{"compound": "EuAt2·2H2O", "space_group": "C2/c", "method": "DFT (r2SCAN)", "volume [Å³/atom]": 18.3}
{"compound": "FeNi2GaN", "space_group": "P4/mmm, No. 123", "method": "DFT (r2SCAN)", "volume [Å³/atom]": 10.7}
{"compound": "CuNb2O6", "space_group": "P-1", "expt.": "CuNb2O6 (Pbcn): volume 11.26 Å³/atom (diffraction)", "method": "r2SCAN+U", "volume [Å³/atom]": 12.4}
{"compound": "La4Sb3Te", "space_group": "I4/mmm, No. 139", "method": "r2SCAN+rVV10", "volume [Å³/atom]": 34.5}
{"compound": "Fr2Li2GeO4", "space_group": "P-1", "method": "DFT (r2SCAN)", "volume [Å³/atom]": 17.7}
{"compound": "Cs2BaNpO5", "space_group": "Immm, No. 71", "method": "DFT (r2SCAN)", "volume [Å³/atom]": 20.7}
{"compound": "Ca2SiO4 (dicalcium silicate)", "space_group": "C2, No. 5", "expt.": "Ca2SiO4 (P21/c): volume 12.32 Å³/atom (diffraction)", "method": "DFT (r2SCAN)", "volume [Å³/atom]": 13.0}
{"compound": "FeRhS4", "space_group": "P21/c", "method": "DFT (r2SCAN)", "volume [Å³/atom]": 14.3}
{"compound": "Ca5PdZn4", "space_group": "P4/mmm, No. 123", "method": "DFT (r2SCAN)", "volume [Å³/atom]": 23.7}
{"compound": "YSc2Au4Si4", "space_group": "Immm, No. 71", "method": "DFT (r2SCAN)", "volume [Å³/atom]": 17.8}
{"compound": "SrPdCuSb2", "space_group": "I-4m2, No. 119", "method": "DFT (r2SCAN)", "volume [Å³/atom]": 23.3}
{"compound": "Ca2FeRhSn4", "space_group": "Amm2, No. 38", "method": "DFT (r2SCAN)", "volume [Å³/atom]": 22.5}
{"compound": "PbUS3", "space_group": "Pnma, No. 62", "method": "r2SCAN+rVV10", "volume [Å³/atom]": 27.0}
{"compound": "Ti4WAu3", "space_group": "P4/mmm", "method": "DFT (r2SCAN)", "volume [Å³/atom]": 16.9}
{"compound": "Hf6WZn5", "space_group": "Cmmm, No. 65", "method": "DFT (r2SCAN)", "volume [Å³/atom]": 17.9}
{"compound": "Ag2MnAsSe4", "space_group": "I-4, No. 82", "method": "r2SCAN+rVV10", "volume [Å³/atom]": 25.6}
{"compound": "Ca5MgBr12", "space_group": "C2/m, No. 12", "method": "r2SCAN+rVV10", "volume [Å³/atom]": 31.2}
{"compound": "Fe6AlSi", "space_group": "Cmmm, No. 65", "method": "DFT (r2SCAN)", "volume [Å³/atom]": 11.8}
{"compound": "CsCoPuSe3", "space_group": "Cmcm", "method": "r2SCAN+rVV10", "volume [Å³/atom]": 29.7}
{"compound": "CaMnAl9", "space_group": "P6_3/mmc, No. 194", "method": "DFT (r2SCAN)", "volume [Å³/atom]": 17.8}
{"compound": "Na3Ag3ZnF8", "space_group": "R-3m, No. 166", "method": "DFT (r2SCAN)", "volume [Å³/atom]": 14.0}
{"compound": "Y3Ni4In4", "space_group": "Immm, No. 71", "method": "DFT (r2SCAN)", "volume [Å³/atom]": 19.6}
{"compound": "PaHTeSe", "space_group": "R3m", "method": "r2SCAN+rVV10", "volume [Å³/atom]": 23.5}
{"compound": "YScTe", "space_group": "P4/nmm, No. 129", "method": "r2SCAN+rVV10", "volume [Å³/atom]": 24.9}